Ta2Se5 (space group Pmmn, orthorhombic), -3% (001) biaxial strain | rev-vdW-DF2 | computed Eg^dir 0.476 eV
orthorhombic BaSi2 (space group Pnma), +3.6% biaxial strain in the (100) plane, other dimensions held | evGW@r2SCAN | computed Eg^dir 1.756 eV; vs experimental value: BaSi2 (Pnma): smallest direct gap 1.39 eV (film, 500 nm, 295 K, direct absorption edge from photocurrent spectrum)
Nb2Co2SiGe (space group P-4m2, tetragonal) | DFT-HSE06 | computed Eg^dir 1.974 eV
HfZr3S3Se5 (space group Cm, monoclinic), +3% shear, axes [010] and [100] | HSE06+D3 | computed Eg^dir 1.211 eV | elastic strain energy 0.638 meV atom⁻¹ | shear stress τ 0.234 GPa
HgSe (space group P3_221, trigonal), uniaxial [1-100] strain of +2.4% | DFT-HSE06 | computed Eg^dir 2.139 eV; vs experimental value: unstrained HgSe (F-43m): band gap 0.0 eV (zero-gap material)
K5H4Br (space group R-3m) | DD-r2SCANH | computed Eg^dir 6.291 eV | optical transition energy (median) 10.51 eV
6H-ZnS (space group P63mc), -1% biaxial strain in the (10-10) plane | DFT-r2SCAN | computed Eg^dir 2.775 eV; vs experimental value: unstrained ZnS (6H, P63mc): band gap 3.84 eV
Mg2ZnHg3O6 (space group C2/m, monoclinic) | DFT-PBEsol | computed Eg^dir 1.695 eV
InGa3PSb3 (space group Amm2, orthorhombic), -3% (100) biaxial strain | DFT-r2SCAN | computed Eg^dir 0.149 eV
CaIn2BaCl6 (space group R3, rhombohedral) | mTASK | computed Eg^dir 6.044 eV
Ag3PSe4 (space group P-43m) | TASK | computed Eg^dir 0.833 eV
PbZnTe2 (space group P3m1, trigonal) | B1WC | computed Eg^dir 1.751 eV
Mg4La4N4SO3 (space group Cm, monoclinic), +3% (001) biaxial strain | DFT-HSE06 | computed Eg^dir 2.022 eV | elastic strain energy 9.351 meV atom⁻¹ | mean in-plane normal stress in the tension-positive convention 2.894 GPa
Ga2ScB2N5 (space group R3m, rhombohedral) | DFT-r2SCAN | computed Eg^dir 2.777 eV
Xe (space group Fm-3m, cubic) | r2SCAN+D4 | computed Eg^dir 6.932 eV; vs experimental value: Xe (solid, Fm-3m): band gap 9.27 eV
Pb2SnTiO6 (space group P4/mmm) | DFT-PBEsol | computed Eg^dir 1.803 eV
Ge3SbO4F3 (space group R3) | r2SCAN+rVV10 | computed Eg^dir 3.516 eV
Cs4CdZnSi2 (space group C2/m) | DFT-HSE06 | computed Eg^dir 0.846 eV
C40H60N2O6 (space group P-1, triclinic), pressurized to 2 GPa | r2SCAN+D3(BJ) (remark: doubtful: the cell isn't fully relaxed) | computed Eg^dir 1.312 eV; vs experimental value: C40H60N2O6 (P-1): optical gap 1.91 eV (film, optical absorption)
K2Li2HfSe4 (space group C2/m) | DFT-HSE06 | computed Eg^dir 1.901 eV | G_VRH 20.45 GPa | aggregate Young's modulus Y (VRH) 50.86 GPa | Poisson's ratio (Voigt–Reuss–Hill average) 0.243 | longitudinal sound velocity vl (polycrystalline) 3.684 km/s | transverse wave speed cT in a polycrystalline solid 2.145 km/s
SnGe5 (space group Cm, monoclinic), pressurized to 2 GPa | LAK (remark: doubtful: the gap is so narrow that the bands may be crossed or inverted) | computed Eg^dir 0.063 eV
Pb2CdSnS4 (space group R3m), on the lattice of Pb2CdSnSe4 | DFT-HSE06 | computed Eg^dir 1.558 eV
MgCd3STe3 (space group R3m) | rMGGAC | computed Eg^dir 1.571 eV
Mg2HgZnTe4 (space group Pm) | DFT-HSE06 | computed Eg^dir 1.464 eV | orientationally averaged effective hole mass (harmonic average) 0.244 m₀
Sr3HgSb2O9 (space group P-3m1, trigonal) | DFT-HSE06 | computed Eg^dir 1.579 eV
Mg7Se6Te (space group R3m) | DFT-HSE06 | computed Eg^dir 2.344 eV
La3AgO6 (space group P2/m), on the lattice of La3CuO6 | DFT-PBEsol | computed Eg^dir 1.367 eV
TlVBr6 (space group F-43m, cubic) | DFT-HSE06 | computed Eg^dir 1.255 eV | optical transition energy (median) 3.911 eV
CS14 (space group R-3m, rhombohedral) | TASK | computed Eg^dir 3.446 eV
Be2Si2PAs3 (space group C2) | PBEsol+D3(BJ) | computed Eg^dir 0.906 eV
NaSeO4 (space group P-1, triclinic) | N12-SX | computed Eg^dir 5.300 eV
SnPbGe4Si10 (space group Amm2, orthorhombic), (010)-plane biaxial strain: +1.5%, cell clamped out of plane | DFT-r2SCAN | computed Eg^dir 0.552 eV